First-principles data

ε-Ag$_{2}$V$_{4}$O$_{11}$ (C2/m) was studied in HSE06, where its calculated smallest direct gap equals 2.11 eV and its calculated E$_{g}$ (with SOC) equals 1.86 eV. In experiments on Ag2V4O11 (C2/m), the band gap is 2.0 eV (nanostructure, diffuse reflectance).
triclinic PtSi$_{29}$N$_{40}$(001) (P1) was studied in r2SCAN (remark: may be polar), where its surface formation energy equals 2.37 J m⁻².
Within HSE06, monoclinic TmCuMo$_{2}$O$_{8}$ (P2/c) (remark: 4f moments left out) is found to have a net spin moment of 0.00 μB per atom.
Nb2IrS7 (C2/m) was studied in r²SCAN+D4, where its ΔE$_{f}$ equals -0.91 eV/atom.
Within r2SCAN, AgZn2InS4 (I-42m) is found to have a net spin moment of 0.00 μB per atom.
Within r²SCAN+U, interstitial O in Ruddlesden-Popper Sr3Fe2O6 (I4/mmm) is found to have an excess volume of the cell with one added O atom over the pristine cell of 0.4 Å^3, a M$_{tot}$(host cell + one O atom) − M$_{tot}$(host cell) of 0.97 μ_B and an abs(ΔV) for one added O atom of 0.36 Å^3.
Within r2SCAN, orthorhombic Tl$_{2}$Cu$_{2}$GeTe$_{4}$ (Fmm2) is found to have a density ρ of 7.31 g/cm3, an energy above the convex hull of competing phases of 31 meV/atom and an E$_{coh}$ of 2.96 eV/atom.
Within the study of a defect (r²SCAN+rVV10, along one configuration coordinate), a Sb$_{\mathrm{Pt}}$ center in α-PtO$_{2}$ (P-3m1) is found to have a full width at half maximum of the defect emission at 300 K of 0.49 eV and a defect electron-phonon coupling strength (Huang-Rhys S) of 11.7.
Within r2SCAN, tetragonal Pt$_{5}$TlSi(113) (P4/mmm) is found to have a surface formation energy of 1.47 J m⁻².
Th2S3-type Ti$_{2}$O$_{3}$ (Pnma) (pH: 7) was studied in a Pourbaix diagram (r²SCAN, with tabulated energies of ions and oxides), where its energy above the Pourbaix hull at pH = 7 and E = 1.23 V equals 0.71 eV/atom, its fraction of non-O, non-H atoms dissolved or released as gas at pH 7 and 1.23 V equals 0.00 % and its V(O-containing solid products)/V(parent) at pH 7, E = 1.23 V equals 1.4.
Within PBEsol, hexagonal MoTe (P6$_{3}$/m) is found to have a ΔE$_{f}$ of -0.21 eV/atom.
Within r2SCAN, cubic Zr$_{3}$GeO$_{8}$ (P-43m) is found to have a density ρ of 6.06 g/cm3, an energy above the convex hull of competing phases of -3 meV/atom and an E$_{coh}$ of 6.91 eV/atom.
Within the study of doping limits (r²SCAN, against HSE06's band edges), monoclinic Sm$_{2}$(CN$_{2}$)$_{3}$ (C2/m) is found to have an n-type Fermi-level limit below E$_{C}$ of -0.40 eV and a p-type Fermi-level pinning energy above the valence-band maximum of 1.25 eV.
Within r2SCAN, tetragonal Ca$_{2}$ZnN$_{2}$ (I4/mmm) is found to have a ΔE$_{f}$ of -0.87 eV/atom. Experiment gives it a formation enthalpy of -379 kJ/mol (298 K, calorimetry).
cubic Sn$_{6}$SiO$_{8}$ (F-43m) was studied in HSE06 with spin-orbit coupling where it matters, over all directions, where its effective mass of electrons equals 0.49 m_0.
Within r2SCAN, the (100) surface of MgGeAs2 (I-42d) is found to have a surface formation energy of 0.79 J m⁻².